DFT results

Task: estimate the DFT (PBEsol) result for In2Ga2P3Bi (space group Cm).
Answer: ΔE_f -0.13 eV atom⁻¹

Task: estimate the r2SCAN meta-GGA result for Ba3PdCrO6 (space group C2/c).
Answer: maximum spin magnetic moment on a single atom 3.590 μB

Task: estimate the PW91 result for NiSi (space group Pmmn).
Answer: calculated band gap E_g 0.00 eV
Experimentally, NiSi (Pnma) has a band gap of 0 eV (a metal, no gap).

Task: estimate the DFT (PBEsol) result for monoclinic Ag2PbSnS4 (space group C2/m, monoclinic) (+1.6% uniaxial strain along [100], other dimensions held).
Answer: calculated band gap E_g 0.00 eV

Q: What does r2SCAN meta-GGA give for hieratite (KSF)?
A: The lowest Γ-point phonon frequency excluding acoustic modes (imaginary reported as negative) is 68.85 cm-1, the average electronic part of the relative permittivity is 1.863, the isotropically averaged refractive index n(λ → ∞) is 1.365 and the birefringence Δn (n_e − n_o) is 0.000.
Experimentally, it has a refractive index of 1.3391 (I1_1 type, at 589 nm).

Q: What does DFT (PBE) give for trigonal W4S3Se5 (space group P3m1, trigonal) (+2% biaxial strain in the (0001) plane)?
A: The calculated band gap E_g is 0.54 eV.

Q: What does DFT (PBE) give for 4H-barium ruthenium trioxide (space group P63/mmc, hexagonal)?
A: The volume per atom is 14.1 A^3/atom.
Measurements on BaRuO3 (R-3m) find a volume of 13.78 Å³/atom (diffraction).

Q: What does DFT-LDA give for orthorhombic CoPd2Ni (space group Pmm2, orthorhombic)?
A: The near-Fermi-level density of states (DOS, window half-width ≈ 0.2 eV) is 1.098 states/eV per atom, the average Fermi velocity is 2.883 10⁵ m/s, the spin polarisation in the vicinity of the Fermi level is -70.71 % and the maximum spin magnetic moment on a single atom is 1.897 μB.

Q: What does DFT (PBE) give for cubic Cs2TlBiI6 (space group Fm-3m, cubic)?
A: The ΔE_f is -1.07 eV atom⁻¹.

Q: What does DFT (PBE) give for a two-dimensional structure of Fe2PCl (+1% uniaxial strain along a shortest lattice vector) (remark: doubtful: the cells may differ in a second way, such as a distortion that only some of them made, so their differences needn't come from the stated change)?
A: The vacuum work function is 5.49 eV.

Task: estimate the DFT (PBEsol) result for tetragonal KLiTe (space group P4/nmm, tetragonal) (+2% biaxial strain in the (001) plane).
Answer: lowest Γ-point phonon frequency excluding acoustic modes (imaginary reported as negative) 68.94 cm-1

Q: What does MEAM (force field) give for tetragonal CoNiAl2 (space group P4/mmm, tetragonal) (at 16 GPa) (remark: doubtful: it relaxed to a cell whose proportions differ from the given one's by over 8%)?
A: The lowest Γ-point phonon frequency excluding acoustic modes (imaginary reported as negative) is 163.8 cm-1.

Q: What does MACE-MPA-0 (machine-learned potential) give for orthorhombic In2TeO (space group Ama2, orthorhombic) (remark: doubtful: it relaxed to a cell whose proportions differ from the given one's by over 8%)?
A: The lowest Γ-point phonon frequency excluding acoustic modes (imaginary reported as negative) is -61.28 cm-1.

Task: estimate the DFT (PBE) result for TiSiO4 (space group F-43m).
Answer: ν_VRH 0.394, v_L (polycrystal) 8.907 km/s, speed of sound (shear waves, polycrystal) 3.729 km/s and elastic Debye temperature θ_D 454.3 K

Q: What does DFT-LDA give for rocksalt columbium carbide (-2.4% biaxial strain in the (001) plane)?
A: The lowest Γ-point phonon frequency excluding acoustic modes (imaginary reported as negative) is 513.0 cm-1.

Task: estimate the LAK result for orthorhombic MgZn2S3 (space group Imm2, orthorhombic).
Answer: average electron effective mass 0.25 m0

Q: What does DFT (PBE) give for rhombohedral PbSnSeTe (space group R3m, rhombohedral) (at 1 GPa) (remark: without LO-TO splitting)?
A: The highest phonon wavenumber at q = 0 (without LO–TO splitting) is 126 cm-1.

Task: estimate the MACE-MPA-0 (machine-learned potential) result for wurtzite ZnSe (space group P63mc).
Answer: volume per atom 23.8 A^3/atom
When it is measured, the volume is 22.39 Å³/atom (diffraction).

Q: What does DFT (PBEsol) give for cubic LaZn (space group Pm-3m, cubic)?
A: The near-Fermi-level density of states (DOS, window half-width ≈ 0.2 eV) is 0.997 states/eV per atom, the average Fermi velocity is 4.430 10⁵ m/s, the Hill-averaged shear modulus G_H is 27.27 GPa, the Young's modulus (Voigt–Reuss–Hill average) is 69.89 GPa, the elastic constant C11 is 73.98 GPa and the elastic constant C12 is 42.97 GPa.

Task: estimate the DFT (PBEsol) result for Ba2HgAl2O6 (space group R-3m).
Answer: volume per atom 16.5 A^3/atom

Task: estimate the BLYP result for NaNbO3 (space group R3c).
Answer: calculated band gap E_g 2.65 eV
When NaNbO3 (Pbcm) is measured, the band gap is 3.48 eV.

Q: What does PBE+D3 give for orthorhombic SrPb (space group Cmcm, orthorhombic) (+1% uniaxial strain along [100])?
A: The volume per atom is 37.0 A^3/atom.
Experimentally, unstrained SrPb (Cmcm) has a volume of 35.66 Å³/atom (diffraction).

Q: What does DFT (PBEsol) give for a two-dimensional structure of In2ClBr (+3% biaxial strain in its plane) (remark: doubtful)?
A: The IP is 4.96 eV.

Q: What does DFT (PBE) give for orthorhombic WMoGe2Si2 (space group Cmmm, orthorhombic)?
A: The unit-cell parameter a is 4.649 angstrom, the b is 8.078 angstrom, the c-axis lattice parameter is 4.640 angstrom, the theoretical density is 9.171 g/cc, the nearest-neighbor distance averaged over all atoms is 2.644 angstrom and the shortest Mo–X distance (X in the first shell) is 2.663 angstrom.

Q: What does revTPSS give for trigonal ZnPb2WO5 (space group P3m1, trigonal)?
A: The near-Fermi-level density of states (DOS, window half-width ≈ 0.2 eV) is 0.480 states/eV per atom.

Q: What does DFT (PBE) give for Ge3Si (space group R3m) (-3% biaxial strain in the (10-10) plane, other dimensions held) (remark: doubtful: the gap is so narrow that the bands may be inverted)?
A: The hole conductivity effective mass (directional harmonic mean) is 0.091 m0.

Task: estimate the DFT-LDA result for orthorhombic TaRuNiCo (space group Pmmm, orthorhombic).
Answer: near-Fermi-level density of states (DOS, window half-width ≈ 0.2 eV) 1.022 states/eV per atom, average Fermi velocity 2.747 10⁵ m/s, spin polarisation in the vicinity of the Fermi level 1.27 % and maximum spin magnetic moment on a single atom 0.385 μB

Q: What does DFT (PBEsol) give for RuGa (space group Pm-3m) (on the lattice of RuSi)?
A: The calculated band gap E_g is 0.00 eV.

Q: What does DFT-LDA give for TaTiN2 (space group P-6m2)?
A: The near-Fermi-level density of states (DOS, window half-width ≈ 0.4 eV) is 0.582 states/eV per atom and the maximum spin magnetic moment on a single atom is 0.000 μB.

Q: What does HSE06@PBE give for rhombohedral AlGaO3 (space group R3c, rhombohedral)?
A: The calculated band gap E_g is 5.69 eV.
Experiment gives AlGaO3 (alloy, R-3c) a band gap of 6.45 eV (film, XPS energy-loss onset).

Task: estimate the DFT (PBEsol) result for pyrochlore Y2Mn2O7 (spins alternating (001) planes).
Answer: maximum spin magnetic moment on a single atom 2.699 μB and energy relative to the FM-initialized state -3.74 meV per Mn atom

Task: estimate the DFT (PBE) result for orthorhombic Bi2TiFeO6 (space group Amm2, orthorhombic) (-1.5% biaxial strain in the (001) plane).
Answer: unit-cell parameter a 7.052 angstrom, b 6.234 angstrom, c-axis lattice parameter 7.039 angstrom, theoretical density 6.629 g/cc, nearest-neighbor distance averaged over all atoms 1.934 angstrom and shortest Ti–X distance (X in the first shell) 1.808 angstrom